Formula; Symmetry; System; Theory; Result; experiment
TiVCo2Si2; Pmn21; -; PBE; "lattice constant a 3.622 Å; lattice parameter b 6.034 Å; c 6.876 Å; crystallographic density D_x 6.030 g/cm^3; mean nearest-neighbour distance 2.359 Å; min. V–1NN distance 2.542 Å"; -
GeIn2Te4; R-3m; -; PBEsol; "lattice constant a 4.178 Å; c 39.08 Å; crystallographic density D_x 6.852 g/cm^3; mean nearest-neighbour distance 2.911 Å"; -
LiHNb2O6; R3; at 6 GPa; PBEsol; "lattice constant a 4.793 Å; c 13.98 Å; crystallographic density D_x 5.189 g/cm^3; mean nearest-neighbour distance 1.724 Å; min. Nb–1NN distance 1.860 Å; longest Nb bond length in the first coordination shell 2.030 Å"; -
W3MoSe8; P-6m2; -1% biaxial strain in the (0001) plane; PBE+D3(BJ); "lattice constant a 3.247 Å; c 25.65 Å; crystallographic density D_x 9.069 g/cm^3; mean nearest-neighbour distance 2.528 Å; min. Se–1NN distance 2.522 Å; longest Se bond length in the first coordination shell 2.530 Å"; -
LiNbSe3; R-3c; at 4 GPa; r²SCAN; "lattice constant a 6.680 Å; c 16.61 Å; crystallographic density D_x 5.228 g/cm^3; mean nearest-neighbour distance 2.470 Å; min. Li–1NN distance 2.454 Å; longest Li bond length in the first coordination shell 2.454 Å"; -
ZrTi3Si3Ge; Pm; -; PBEsol; "lattice constant a 5.082 Å; lattice parameter b 3.685 Å; c 6.636 Å; crystallographic density D_x 5.234 g/cm^3; mean nearest-neighbour distance 2.521 Å; conventional unit cell angle β 90.66 degrees"; -
NbWCN; P3m1; -; PBEsol; "lattice constant a 2.917 Å; c 5.716 Å; crystallographic density D_x 11.93 g/cm^3; mean nearest-neighbour distance 2.186 Å"; -
Ti3SiSe8; C2/m; -2.4% biaxial strain in the (100) plane; PBEsol; "lattice constant a 11.32 Å; lattice parameter b 6.959 Å; c 6.114 Å; crystallographic density D_x 5.542 g/cm^3; mean nearest-neighbour distance 2.462 Å; min. Ti–1NN distance 2.455 Å"; -
C49 ZrSi2; -; -0.5% biaxial strain in the (001) plane; PBEsol; "lattice constant a 3.654 Å; lattice parameter b 14.49 Å; c 3.670 Å; crystallographic density D_x 5.037 g/cm^3; mean nearest-neighbour distance 2.564 Å; min. Si–1NN distance 2.412 Å"; "ZrSi2 (Cmcm): a = 3.698, b = 14.761, c = 3.665 Å (X-ray powder diffraction, on the paper's own axes); unstrained ZrSi2 (orthorhombic, Cmcm): density = 4880 kg/m³, or 4.88 g/cm³"
In2GaSb3; Imm2; -; r²SCAN; "lattice constant a 4.535 Å; lattice parameter b 13.60 Å; c 6.420 Å; crystallographic density D_x 5.574 g/cm^3; mean nearest-neighbour distance 2.720 Å; min. In–1NN distance 2.822 Å"; -
InGa3Al2N6; P3m1; -; PBEsol; "lattice constant a 3.210 Å; c 15.74 Å; crystallographic density D_x 5.461 g/cm^3; mean nearest-neighbour distance 1.937 Å; min. In–1NN distance 2.068 Å; longest In bond length in the first coordination shell 2.173 Å"; -
Sb2Te3; R-3m; +2% biaxial strain in the (0001) plane; PBE+D3(BJ); "lattice constant a 4.360 Å; c 29.18 Å; crystallographic density D_x 6.496 g/cm^3; mean nearest-neighbour distance 3.054 Å; min. Te–1NN distance 3.026 Å; longest Te bond length in the first coordination shell 3.168 Å"; unstrained Sb2Te3 (R-3m): a = 4.268, c = 30.463 Å (powder, XRD Rietveld refinement), density = 6.5 g/cm³ (300 K)
TaNbCo4; P-6m2; +2% biaxial strain in the (0001) plane; PBEsol; "lattice constant a 4.791 Å; c 7.536 Å; crystallographic density D_x 11.30 g/cm^3; mean nearest-neighbour distance 2.475 Å; min. Ta–1NN distance 2.721 Å; longest Ta bond length in the first coordination shell 2.926 Å"; -
CdPO3; R3; -1.2% uniaxial strain along [0001]; PBEsol; "lattice constant a 5.594 Å; c 18.20 Å; crystallographic density D_x 3.867 g/cm^3; mean nearest-neighbour distance 1.693 Å; min. O–1NN distance 1.494 Å; longest O bond length in the first coordination shell 1.626 Å"; -
La3Sn4; Cmcm; -2.25% uniaxial strain along [010]; PBE; "lattice constant a 4.622 Å; lattice parameter b 11.72 Å; c 16.09 Å; crystallographic density D_x 6.790 g/cm^3; mean nearest-neighbour distance 3.139 Å; min. La–1NN distance 3.189 Å"; La3Sn4 (Cmcm): a = 4.514, b = 11.904, c = 15.838 Å (single crystal, single-crystal X-ray diffraction, on the paper's own axes)
ZrTiS2Se2; -; two-dimensional structure; PBEsol; "lattice constant a 3.547 Å; lattice parameter b 6.166 Å; mean nearest-neighbour distance 2.484 Å; vertical distance between the top and bottom atoms 3.162 Å; min. Se–1NN distance 2.558 Å; longest Se bond length in the first coordination shell 2.657 Å"; -